Simulation summary

formula  space group  system  theory  remark  result  experimental value
chalcopyrite copper gallium telluride  -  hafnium on the gallium site (HfGa), on 1 of 8 sublattice sites  DFT (PBEsol)  -  net μ_spin per cell 0.926 μB; maximum local spin moment 0.368 μB  -
Ir1 O5 V1  C2/c  neutral vacant vanadium site (Va_V), 28-atom supercell  vdW-DF  -  density of states within about 0.4 eV of the Fermi energy 0.435 states/eV per atom; spin polarisation near the Fermi level 15.28 %; net μ_spin per cell 2.788 μB; maximum local spin moment 0.724 μB  -
manganese gallium nitride (Mn3GaN)  Pm-3m  -  DFT (PBEsol)  -  length of lattice vector a 3.723 Å  a = 3.888 Å (295 K)
Ag2 Al2 Cu1  R3m  -  r2SCAN+rVV10  -  density of states within about 0.2 eV of the Fermi energy 0.222 states/eV per atom  -
LaH2I  R-3m  sheet, 1 layer  r2SCAN+D3(BJ)  -  conduction-band effective mass 1.38 mₑ  -
Al4 Co1 Pt1 Ru2  P4/mmm  iron on the ruthenium site (FeRu) (site 1 of 2), on 1 of 8 sublattice sites  DFT (PBEsol)  -  substitution energy E_sub 0.6 eV  -
double perovskite Ba2ZnReO6  -  -  DFT (PBEsol)  doubtful: the moment doesn't fit the electron count, so bands are partly filled on this k-mesh  maximum local spin moment 0.469 μB  -
Ag6 As1 P1 S6  R3  -  DFT (PBEsol)  -  harmonic mean of the directional hole effective masses 0.515 mₑ; highest phonon frequency at q = 0 for the cell used in the calculation 422.1 cm^-1; ΔH_mix relative to Ag3AsS3 (R3c) and Ag3PS3 (R3c) -0.506 meV per atom  -
HfZrCuSi4  Cmcm  (001) surface, 3.7 Å film  DFT (PBEsol)  -  E_surf 1.8 J/m²  -
In1 Nb2  P21/m  -  OFR2  doubtful: the average over energy may be far from the value at the Fermi level itself, and can even change the other way  density of states within about 0.4 eV of the Fermi energy 0.712 states/eV per atom  -
Ge3 O8 Ti1  Pmmm  aluminum on the germanium site (AlGe) (site 2 of 3), on 1 of 9 sublattice sites  r2SCAN meta-GGA  -  length of lattice vector a 2.881 Å; cell parameter along the b axis 6.298 Å; lattice parameter c 6.346 Å; average bond length at the dopant site (6 nearest neighbors) 1.914 Å; volume change per atom -0.108 %  -
Ni1 Ru2 Y3  P4/mmm  -  HSE06 hybrid DFT  -  calculated bandgap energy 0.0 eV  -
3R-molybdenum ditelluride  -  -  r2SCAN+rVV10  -  conduction-band effective mass 0.55 mₑ  -
C5 Ta3 Zr2  I4/mmm  (110)-oriented surface, d_slab = 9.1 Å  r2SCAN meta-GGA  -  density of states within about 0.2 eV of the Fermi energy 0.225 states/eV per atom  -
K2NaCdF6  I4/m  (100) surface, 9.0 Å film  HSE06 hybrid DFT  doubtful: it includes the strain energy of another functional's geometry  E_surf 0.3 J/m²  -
B1 S9 Zn8  Cm  dopants on nearby sites  r2SCAN+D3(BJ)  doubtful  defect pairing energy (negative when pairing is favourable) -0.968 eV  -
potassium tetrafluoromanganate(III) (KMnF4)  P21/c  neutral potassium self-interstitial (K_i), 24-atom supercell  r2SCAN+rVV10  -  calculated max. energy gap near EF 1.148 eV; calculated HOMO-LUMO energy gap ΔEHL 0.024 eV  -
ScTaO4  P2/m  sheet, 2 layers  r2SCAN+D3(BJ)  -  mean distance to the closest neighbouring atom 2.004 Å; vertical height h between the lowest and highest atoms 6.638 Å; average interlayer spacing 4.629 Å  -
ordered Y2NiAl0.25Ga0.75  I4/mmm  -  r2SCAN meta-GGA  -  ρ 5.822 g/cm³; mean distance to the closest neighbouring atom 2.942 Å; length of lattice vector a 6.906 Å; lattice parameter c 14.14 Å; average bond length from Ga to its 14 closest atoms 3.263 Å; average bond length from Al to its 14 closest atoms 3.248 Å  -
niobium (Nb)  -  (111) film, approx. thickness 11 Å, W instead of the outermost Nb  DFT-LDA  -  density of states within about 0.2 eV of the Fermi energy 1.258 states/eV per atom  -
Bi2 Ru1 Sc6  P-62m  neutral vacant scandium site (VSc) (12-fold site), 27-atom supercell, referenced to the pure elements  DFT (PBEsol)  -  defect formation energy 2.1 eV  -
infinite-layer SrCuO2  -  fluorine on the oxygen site (FO), on 1 of 16 sublattice sites  AM05  -  density of states within about 0.4 eV of the Fermi energy 0.188 states/eV per atom  -
As2 Ba4 O1  I4mm  (100)-oriented surface, d_slab = 10.1 Å  r2SCAN meta-GGA  -  E_surf 0.5 J/m²  -
VCoNi2Si5  Imm2  -  r2SCAN meta-GGA  -  density of states within about 0.2 eV of the Fermi energy 0.314 states/eV per atom  -